Computed values

an isolated pair of neutral K and Ag atoms, lowest electronic state found by scalar-relativistic r2SCAN => highest occupied orbital energy (0.6 Å apart) -2.82 eV, highest occupied orbital energy (0.7 Å apart) -3.62 eV, highest occupied orbital energy (0.8 Å apart) -3.74 eV, highest occupied orbital energy (0.9 Å apart) -3.87 eV, highest occupied orbital energy (1 Å apart) -3.83 eV, highest occupied orbital energy (1.1 Å apart) -3.69 eV
orthorhombic Hf0.5Zr0.5O2 sandwiched between two TiN(111) electrodes with 5.6 extra O/nm², O atom (bonded to 1 Ti at 1.92 Å and 2 Zr at 2.01 to 2.07 Å; 1.9 Å into the orthorhombic Hf0.5Zr0.5O2 from the electrode's outer plane that the polarization points away from) in a stack by PBEsol ΔSCF on r2SCAN geometries (remark: atoms' shifts narrowly missed their lab check; one small model of the interface; the oxide has a head-to-head domain wall; the oxide's binding energies are probably too high) => core-level O 1s binding energy (from the Fermi level, calibrated to one measured line) 530.43 eV
disordered RuO2/Ru(0001) with 3.8 OH nm⁻², a stand-in for ruthenium's native oxide, full inhibitor layer of acetic acid (bound by AcOH + OH* → C2H3O2* + H2O), 1.57 nm² supercell, coverage of 3.8 molecules/nm² by r2SCAN+rVV10 (remark: one patch of a glass that a learned potential made; sensitive to the site) => mean length of the O-Ru bonds to the surface 2.13 Å, mean Bader charge of a molecule's largest adsorbed fragment -0.52 e, change in the cell's dipole moment from the uninhibited surface (positive if its positive end points outward) 0.94 e Å
the reaction Al(CH3CH(CH2)CH3)* + H* → Al* + CH3CH(CH3)CH3* on Al/Co-terminated CoAl(110) by harmonic transition-state theory on optB88-vdW//rev-vdW-DF2 (remark: the same calculation in rev-vdW-DF2 missed its lab check on barriers) => log10 of the forward rate constant in s⁻¹ (200 °C, per site at unit coverages) -7.5, log10 of the forward rate constant in s⁻¹ (300 °C, per site at unit coverages) -4.0, log10 of the forward rate constant in s⁻¹ (400 °C, per site at unit coverages) -1.5, log10 of the backward rate constant in s⁻¹ (300 °C, per site at unit coverages) 2.7
(0001) face of beta-Si3N4 bearing 6.0 NH2 and 6.0 NH species per square nanometre, Cl atom (in Cl2HSi; bonded to Si; one of 2 alike) of the adsorbed product of the step N-H* + SiHCl3 → N-SiHCl2* + HCl, at a coverage of 0.67/nm² by HSE06 ΔSCF on r2SCAN+rVV10 geometries (remark: its lab check passed, but had no case like this; the product may have lower forms) => core-level Cl 2p3/2 binding energy (from the vacuum level of the adsorbate-free surface, calibrated to one measured line) 204.22 eV
Hf0.25Zr0.75O2:Ca (Pca2₁, 3.12% cation-site substitution, 1.56% of O sites vacant for charge balance), mechanically free, single Zr24Hf7CaO63 SQS, monodomain, long axis as 1, polarization as 3, sign of P taken from the fluorite reference by r2SCAN+rVV10 (remark: not checked against measurements) => piezoelectric constant d33 -2.3 pm/V, piezoelectric constant d31 -1.6 pm/V, piezoelectric constant d32 -3.3 pm/V, piezoelectric constant d15 -2.4 pm/V, piezoelectric constant d24 7.8 pm/V, piezoelectric constant d33,f of a clamped film (along c) -3.88 pm/V
aluminum oxide (Al2O3), Al knock-on, corundum, PKA CN = 6 (O), N = 190 atoms, T = 0 K, impulse ~3° off [10-10] and 37° off a PKA→ligand vector, impact parameter b = 0.6 Å for the Al atom 2.7 Å ahead, one MD run with E_PKA = 88.7 eV by PBEsol on r2SCAN geometries (remark: not checked against measurements) => potential energy over the perfect crystal's (at the trajectory's highest frame) 55.49 eV
polar Pca2₁ HfO2 with cation-site V and anion-site N fractions of 3.12% and 1.56% respectively, relaxed lattice parameters and positions (zero stress), one Hf31VO63N SQS, no configurational averaging by r2SCAN+rVV10 => mean static permittivity (at fixed strain) 22.2, static permittivity along the long axis a (at fixed strain) 19.6, static permittivity along b (at fixed strain) 23.8, static permittivity along the polar axis c (at fixed strain) 23.2
substitutional F at the O site in a-InGaZnO with In:Ga:Zn = 4:2:3, at an O site with original In–O bond lengths of 2.07, 2.10 and 2.17 Å, EF at the CBM, referenced to ½F2 and ½O2 by r²SCAN (remark: a learned potential made the glass; not checked against measurements; one site in one model) => formation energy (charge +1) -1.59 eV
amorphous In-Ga-Zn oxide (In:Ga:Zn = 3:2:1), O vacancy holding one H (charge 0; as H on metal; the missing O was bonded to 3 In; nearest metals In at 2.0 Å, In at 2.3 Å, In at 2.5 Å, In at 3.0 Å and In at 3.5 Å) by r²SCAN (remark: not checked against measurements; a learned potential made the glass; it may ionize in a larger cell; this form is never the stable one in HSE06) => standard deviation of the whole ESR pattern from In, Ga and H hyperfine splittings 311.7 mT, standard deviation of the whole ESR pattern from In, Ga and H hyperfine splittings (without the nucleus that adds most) 170.9 mT, participation ratio of the spin (as a share of a cell of about 170 atoms) 0.060
wurtzite-phase GaN in which arsenic occupies 2.08% of the anion positions, unstrained single-domain Ga48N47As supercell by PBEsol (remark: not checked against measurements) => piezoelectric constant e33 0.71 C/m², piezoelectric constant e31 -0.40 C/m², piezoelectric constant e15 -0.28 C/m², piezoelectric constant e31,f of a clamped film -0.57 C/m²
In2O3 in the amorphous state, In atom (bonded to 6 O at 2.05 to 2.25 Å), melt-quench model no. 4, without defects by r²SCAN (remark: such values missed their lab check, which had only other elements; a learned potential made the glass; the sign means little, as η is near 1) => quadrupole coupling C_Q of ¹¹⁵In 167 MHz, field-gradient asymmetry η 0.96
vanadium aluminum carbide (V2AlC) (P63/mmc) by r²SCAN => formation energy -0.61 eV/atom; vs experiment: formation enthalpy -188 kJ/mol (give or take 0.037, at 298 K, from a reaction's equilibrium temperature)
O vacancy holding two H in amorphous In-Ga oxide (In:Ga = 1:2) by DD-PBE0 (remark: a learned potential made the glass; not checked against measurements) => standard deviation over sites of the transition level (+2/0) 0.28 eV, standard deviation over sites of the transition level (+2/0, after any downhill hop at each charge) 0.23 eV
free-standing (100) slab of monoclinic (P21/c) ZrO2 with 6 cation layers, 1 added O (peroxo) per side per 28 Å² cell by HSE06 on r2SCAN+rVV10 geometries (remark: this method missed its lab check; the k-mesh can miss a band edge) => ionisation energy (from the bulk band edge, mean of both faces) 8.64 eV
the reaction Al(C2H5)* → Al* + C2H5* on Al/Ni-terminated NiAl(110) by harmonic transition-state theory on RPBE//rev-vdW-DF2 => log10 of the forward rate constant in s⁻¹ (200 °C) -7.1, log10 of the forward rate constant in s⁻¹ (300 °C) -3.8, log10 of the forward rate constant in s⁻¹ (400 °C) -1.4, log10 of the backward rate constant in s⁻¹ (300 °C, per site at unit coverages) 9.4